Formula	Symmetry	Case	measured	Method	Result
hexagonal NiO	P63/mmc	-	NiO (Fm-3m): volume = 9.11 Å³/atom (diffraction)	r2SCAN+U	volume 9.2 Å³ per atom
rhombohedral Sc2Se3	R-3c	-	-	r2SCAN+rVV10	volume 24.0 Å³ per atom
cubic Ba3Y2Ir2O12	Pn-3m	transition: Néel	-	r2SCAN fit to orders	Curie-Weiss temperature by the fit to orders -483 K
SrCdAlF7	Pbca	-	-	r2SCAN+rVV10	formation energy -3.62 eV per atom
monoclinic VSnAs2	P21	-	-	r2SCAN+rVV10	magnetic moment 0.00 μB per atom
Ca2Au2O3	Ibam	-	-	DFT (r2SCAN)	volume 16.4 Å³ per atom
cubic Na2OsF7	Fd-3m	-	-	DFT (r2SCAN)	density 4.67 g/cm³; cohesive energy 4.09 eV/atom
triclinic Pd13S2(010) slab	P-1	-	-	DFT (r2SCAN)	work function 4.99 eV
cubic FePd6Au	Fm-3m	double counting: fixed, bands: r2scan, kelvin: 600	-	r2SCAN+DMFT at 600 K with a fixed double counting	magnetic ions' share of the states at the poorer edge of the gap by DMFT, taken as 0 if there is no gap or a wide band sets it 0.00 %; mean lasting moment of the Fe atoms by DMFT 3.23 μB
monoclinic Ba3Ni3As4	C2	-	-	DFT (r2SCAN)	formation energy -0.85 eV per atom
CrRu2Ir	Cmcm	-	-	DFT (r2SCAN)	largest atomic moment 2.40 μB; magnetisation 0.17 T; size of the spin polarisation at Fermi level 1 %; lead of parallel spins over the best other order 60 meV per magnetic atom
monoclinic Ti3Ta3N5	C2/m	-	-	DFT (r2SCAN)	shear modulus 165.2 GPa; Young's modulus 419 GPa
orthorhombic AlBO3	Pna21	-	-	DFT (r2SCAN)	magnetic moment 0.00 μB per atom
NbBe12	I4/mmm	-	-	DFT (r2SCAN)	volume 8.7 Å³ per atom
L12 VPt3(110) slab	-	-	-	DFT (r2SCAN)	surface energy 2.32 J/m²
tetragonal TiV8	I4/mmm	-	-	DFT (r2SCAN)	volume 14.2 Å³ per atom
orthorhombic Fe2Se3	Pmmn	-	-	r2SCAN+rVV10	formation energy -0.31 eV per atom
triclinic GaP3N6	P-1	-	-	r2SCAN+rVV10	calculated least direct gap 4.68 eV
monoclinic Be7Ni8Cr14Sn2O40	Pm	-	-	DFT (r2SCAN)	calculated band gap 1.12 eV
trigonal Fe2Ru3Si	P-3m1	-	-	DFT (r2SCAN)	formation energy -0.30 eV per atom
trigonal Nb4Mn6NiBe(11-20) slab	P-3m1	spin polarization neglected	-	DFT-PBEsol	surface energy 3.29 J/m²
rhombohedral Fe2AlMoO6	R3	-	-	LDA+U, by the generalised Bloch theorem	gain of a spin spiral over the lowest collinear order, by the generalised Bloch theorem 2.1 meV per magnetic atom; period of the spin spiral, by the generalised Bloch theorem 21 Å
W2AuP3	P-6m2	-	-	r2SCAN+rVV10	volume 16.3 Å³ per atom
Nb8V10Sn5SbH2	Pmmm	(123) surface	-	DFT-PBEsol	surface energy 1.96 J/m²